Simulation summary

| Crystal | Symmetry | System | Theory | Remark | Result | experiment |
|---|---|---|---|---|---|---|
| Pt$_5$PbP | P4/mmm | (110) biaxial strain, ε = -2.4% | HSEsol+SOC | - | DOS near E$_F$ (about ±0.2 eV) 0.329 states/eV per atom | - |
| In$_3$AlP$_2$Sb$_2$ | P3m1 | (10$\bar{1}$0) biaxial strain, ε = +0.5% | PET-OMAD-S (machine-learned potential) | - | mean atomic volume 28 Å³/atom | - |
| Sc$_2$S$_2$Se | Immm | - | HSE06 hybrid DFT | - | computed bandgap 2.1 eV | - |
| Co$_4$ZnGa$_3$ | R$\bar{3}$m | - | HSE06 hybrid DFT | - | DOS near E$_F$ (about ±0.2 eV) 0.189 states/eV per atom | - |
| Y$_2$Zr$_2$Se$_3$S$_3$ | Pm | - | DFT (PBEsol) | - | E$_f$ -1.7 eV/atom | - |
| 1T-palladium diselenide | P$\bar{3}$m1 | [0001] axis strained uniaxially by +1.2% | revTPSS | - | computed bandgap 0.0 eV | unstrained PdSe2 (layered pentagonal, Pbca): band gap = 0.49 eV (300 K, photoconductor spectral response) |
| half-Heusler ScNiSb | F$\bar{4}$3m | - | SevenNet-0 (machine-learned potential) | - | mean atomic volume 19 Å³/atom | - |
| WHf$_2$S$_4$Se$_2$ | P3m1 | - | r2SCAN+D3(BJ) | - | DOS near E$_F$ (about ±0.2 eV) 0.199 states/eV per atom | - |
| ZrSnS$_4$ | Imm2 | - | MACE-MPA-0 (machine-learned potential) | doubtful: it includes the strain energy of another functional's geometry | E$_f$ -0.9 eV/atom | - |
| Ag$_{12}$NiIn$_3$ | P4/mmm | uniaxially strained by +2.4% along [001], zero transverse strain | r2SCAN meta-GGA | - | DOS near E$_F$ (about ±0.4 eV) 0.352 states/eV per atom; strain energy E$_s$ 3.564 meV per atom; uniaxial stress (+ tensile, − compressive) 2.709 GPa | - |
| Co$_2$NiCu$_4$ | P1 | - | DFT (PBEsol) | - | mean atomic volume 11 Å³/atom | - |
| Ti3Ag3Pt2 | R-3m | - | HSE06 hybrid DFT | doubtful: it includes the strain energy of another functional's geometry | E$_f$ -0.2 eV/atom | - |
| aluminium | - | - | PBEsol+D3(BJ) | - | mean atomic volume 16 Å³/atom | volume = 16.41 Å³/atom (diffraction) |
| C$_4$H$_6$I$_2$N$_2$Zn | Cmcm | P = 0.5 GPa | rVV10 | without LO-TO splitting | top zone-centre optical mode 3061 cm⁻¹ | - |
| NpAu$_2$Ge$_2$ | I4/mmm | [100] axis strained uniaxially by +0.75% | DFT-LDA | not the ground state | total magnetic moment per atom 0.8 μB/atom | - |
| CoPd5 | Cmmm | at 5 GPa | DFT (PBEsol) | - | mean atomic volume 14 Å³/atom | - |